Calculated properties

| Formula | Symmetry | Method | Remark | Result | expt. |
|---|---|---|---|---|---|
| Al2SnO4 | Ama2 | hybrid DFT (HSE06) | - | calculated E_g^dir 4.75 eV; calculated band gap in the presence of spin-orbit coupling 4.65 eV; ρ 3.97 g cm⁻³; energy relative to competing phases 71 meV/atom | - |
| Li4Sn3S8 | R-3m | hybrid DFT (HSE06) | - | calculated E_g^dir 1.98 eV; calculated band gap in the presence of spin-orbit coupling 1.91 eV | - |
| ordered ZnGe0.5Si0.5N2 | P2_1 | hybrid DFT (HSE06) | - | calculated E_g^dir 4.20 eV | - |
| K2ZnSiTe4 | I-42m | hybrid DFT (HSE06) | - | calculated E_g^dir 1.90 eV; calculated band gap in the presence of spin-orbit coupling 1.58 eV; ρ 4.35 g cm⁻³; energy relative to competing phases 9 meV/atom | - |
| BaEr2NiO5 | Immm | r²SCAN+U | 4f levels left out | calculated E_g^dir 2.99 eV | - |
| LiHoS2 | R-3m | hybrid DFT (HSE06) | 4f levels left out | calculated E_g^dir 3.97 eV; calculated band gap in the presence of spin-orbit coupling 2.78 eV | - |
| SrTiO3 | R3m | hybrid DFT (HSE06) | - | calculated E_g^dir 4.04 eV; calculated band gap in the presence of spin-orbit coupling 3.56 eV; ρ 5.13 g cm⁻³; energy relative to competing phases -36 meV/atom | SrTiO3 (Pm-3m): band gap 3.1 eV (powder, diffuse reflectance), density 5.04 g/cm³; SrTiO3 (cubic perovskite, Pm-3m): smallest direct gap 3.75 eV |
| SmTaO4 | C2/c | hybrid DFT (HSE06) | 4f levels left out | calculated E_g^dir 5.86 eV | optical gap 3.68 eV (diffuse reflectance) |
| HgC2NH8Br3 | P2_1/m | hybrid DFT (HSE06) | - | calculated E_g^dir 3.89 eV; calculated band gap in the presence of spin-orbit coupling 3.77 eV | - |
| ordered Mg0.75Zn0.25S | Pmn2_1 | hybrid DFT (HSE06) | - | calculated E_g^dir 4.26 eV | - |
| InSe | R3m | HSE06+D3 | - | calculated E_g^dir 1.13 eV; calculated band gap in the presence of spin-orbit coupling 1.10 eV; ρ 5.72 g cm⁻³; energy relative to competing phases 7 meV/atom | smallest direct gap 1.35 eV (rhombohedral), band gap 1.32 eV (rhombohedral, indirect), density 5.59 g/cm³ (rhombohedral) |
| Cu2BeSnTe4 | I-4 | hybrid DFT (HSE06) | - | calculated E_g^dir 0.96 eV; calculated band gap in the presence of spin-orbit coupling 0.51 eV | - |
| Ag2CdSiSe2S2 | Pc | hybrid DFT (HSE06) | - | calculated E_g^dir 2.09 eV; calculated band gap in the presence of spin-orbit coupling 2.08 eV; ρ 4.95 g cm⁻³; energy relative to competing phases 24 meV/atom | - |
| BaSeF | C2/m | hybrid DFT (HSE06) | - | calculated E_g^dir 2.98 eV | - |
| Ba4TiP4 | P-43n | hybrid DFT (HSE06) | - | calculated E_g^dir 1.69 eV; calculated band gap in the presence of spin-orbit coupling 1.67 eV; ρ 4.17 g cm⁻³; energy relative to competing phases -36 meV/atom | - |
| TlSbP2S6 | P2_1 | hybrid DFT (HSE06) | - | calculated E_g^dir 2.68 eV; calculated band gap in the presence of spin-orbit coupling 2.55 eV | band gap 2.34 eV (powder, diffuse reflectance) |
| NaYSe2 | R-3m | hybrid DFT (HSE06) | - | calculated E_g^dir 3.73 eV; calculated band gap in the presence of spin-orbit coupling 2.53 eV | - |
| LiNbO2 | P63/mmc | hybrid DFT (HSE06) | - | calculated E_g^dir 2.40 eV | - |
| LaTiSbO6 | P312 | hybrid DFT (HSE06) | - | calculated E_g^dir 4.83 eV | - |
| Al2CS | P-3m1 | hybrid DFT (HSE06) | - | calculated E_g^dir 4.13 eV; ρ 2.45 g cm⁻³; energy relative to competing phases -39 meV/atom | - |
| Cu2O(SO4) | C2/m | r²SCAN+U | - | calculated E_g^dir 1.96 eV | - |
| ordered Mg0.2Zn0.8S | P3m1 | hybrid DFT (HSE06) | - | calculated E_g^dir 3.51 eV | - |
| Ba2AuBi | Fm-3m | hybrid DFT (HSE06) | - | calculated E_g^dir 1.16 eV | - |
| Nd4Cu2O7 | C2/m | hybrid DFT (HSE06) | 4f levels left out | calculated E_g^dir 3.54 eV; calculated band gap in the presence of spin-orbit coupling 3.19 eV | - |